First-principles data

8H-SiC (P6$_{3}$mc) / DFT-LDA / volume: 10.2 Å³/atom [measured: volume 10.34 Å³/atom (8-layer polytype, diffraction)]
Al$_{2}$SrS$_{4}$ (I422), constrained to the BaAl$_{2}$S$_{4}$ lattice / DFT (r2SCAN) / mean distance to the nearest neighbour: 2.414 Å / mean distance from the Sr site to its 8 nearest neighbours: 3.298 Å
PtNiMnSc (F$\bar{4}$3m), constrained to the ScMnRhPt lattice / DFT (r2SCAN) / mean distance to the nearest neighbour: 2.736 Å / mean distance from the Ni site to its 8 nearest neighbours: 2.736 Å
Cd$_{2}$MgS$_{3}$ (Immm) / DD-RSH-CAM / theoretical smallest direct gap: 2.108 eV
MgS (R3m) / DFT-LDA / volume: 21.9 Å³/atom [measured: MgS (Fm-3m): volume 17.61 Å³/atom (diffraction)]
KCO$_{3}$ (R$\bar{3}$c) / TM / volume: 17.0 Å³/atom [measured: KCO3 (P21/c): volume 14.96 Å³/atom (diffraction)]
SnCdPAs (R3m) / OFR2 / formation energy: -0.10 eV/atom
Zn$_{2}$HgCd$_{3}$Te$_{6}$ (Cm), under biaxial strain of +1% in the (100) plane / HISS / theoretical smallest direct gap: 1.666 eV / energy relative to the unstrained cell: 1.061 meV/atom / mean in-plane stress, positive in tension: 0.519 GPa
BaAlAu2Zn (I-4m2) / DFT (PBEsol) / bulk modulus: 69 GPa
C11b AlCr$_{2}$, -2% uniaxial strain parallel to [100] / hybrid DFT (HSE06) / volume: 12.1 Å³/atom
Mo$_{2}$MgO$_{4}$ (Fd$\bar{3}$m), at a pressure of 3 GPa / DFT (r2SCAN) / volume: 10.9 Å³/atom
Pb$_{2}$AgLiI$_{6}$ (R3), at a pressure of 4 GPa / DFT (PBEsol) / lowest optical phonon at the zone centre (negative if imaginary): 32.36 cm⁻¹ / mean electronic relative permittivity: 7.381 / long-wavelength refractive index (mean over directions): 2.717
SnInTlHgBr$_{4}$ (Cm) / PET-MAD-S 1.6 (machine-learned potential) / volume: 33.3 Å³/atom
ZnMgS$_{2}$ (P3m1), under biaxial strain of -1.2% in the (0001) plane / PBEsol on HSE06 bands with spin–orbit coupling / electron mobility at 300 K (mean over directions): 302.4 cm²/(V s) / electron mobility at 300 K (in the strained plane, on average): 312.7 cm²/(V s) / electron mobility at 300 K (normal to the strained plane): 281.9 cm²/(V s) / hole mobility at 300 K (mean over directions): 21.05 cm²/(V s) / hole mobility at 300 K (in the strained plane, on average): 26.35 cm²/(V s) / hole mobility at 300 K (normal to the strained plane): 10.46 cm²/(V s)
CsCl$_{2}$ (I4/mmm), -0.5% uniaxial strain parallel to [100] / hybrid DFT (HSE06) / theoretical band gap: 3.36 eV
Pb$_{3}$SiGe$_{4}$ (Amm2) / DFT (PBEsol) / formation energy: 0.29 eV/atom
SnK$_{2}$Cl$_{2}$I$_{4}$ (C2/m) / hybrid DFT (HSE06) / volume: 39.4 Å³/atom
BiSbAlS$_{4}$I (Cm) / r2SCAN+D3(BJ) / theoretical smallest direct gap: 1.702 eV
In2CuAu (Amm2) / DFT (PBEsol) / volume: 19.3 Å³/atom
Al$_{3}$CuPt$_{2}$ (P$\bar{3}$m1) / MACE-MPA-0 (machine-learned potential) / formation energy: -0.75 eV/atom
Rb4AuBr3 (Cmmm) / r2SCAN+D4 / static dielectric constant: 5.0
B11 TiAg (P4/nmm), +1.6% uniaxial strain along [110] / EAM (force field) / volume: 17.7 Å³/atom [measured: unstrained TiAg (P4/mmm): volume 17.17 Å³/atom (diffraction)]
CdPd$_{2}$Pt (P4/mmm) / PET-OMAD-S (machine-learned potential) / volume: 15.5 Å³/atom
AlGa$_{2}$InAs$_{4}$ (Pmm2), under biaxial strain of -0.8% in the (001) plane / hybrid DFT (HSE06) / theoretical band gap: 1.29 eV
Zn$_{4}$PbS$_{4}$Te (R3m) / DFT (PBEsol) / volume: 23.2 Å³/atom
AlInS$_{2}$ (C2/c) / DFT (r2SCAN) (remark: without LO-TO splitting) / highest zone-center phonon: 509 cm-1
Y$_{2}$Mg (P4/mmm) / DFT (r2SCAN) / resistivity times mean free path, ρλ (along c): 18.51 10⁻¹⁶ Ω m²
Ti4RhAu3 (I4/mmm) / hybrid DFT (HSE06) / lowest optical phonon at the zone centre (negative if imaginary): 45.28 cm⁻¹
Hf$_{4}$SnO$_{9}$ (C2) / r2SCAN+rVV10 / theoretical band gap: 3.81 eV
B5P3Sb2 (R3m) / DFT-LDA / theoretical smallest direct gap: 1.352 eV
Ni$_{2}$IrRu$_{3}$ (P3m1) / DFT (PBEsol) / volume: 12.7 Å³/atom
Ti3Ru4Al (R-3m) / SCAN / formation energy: -0.93 eV/atom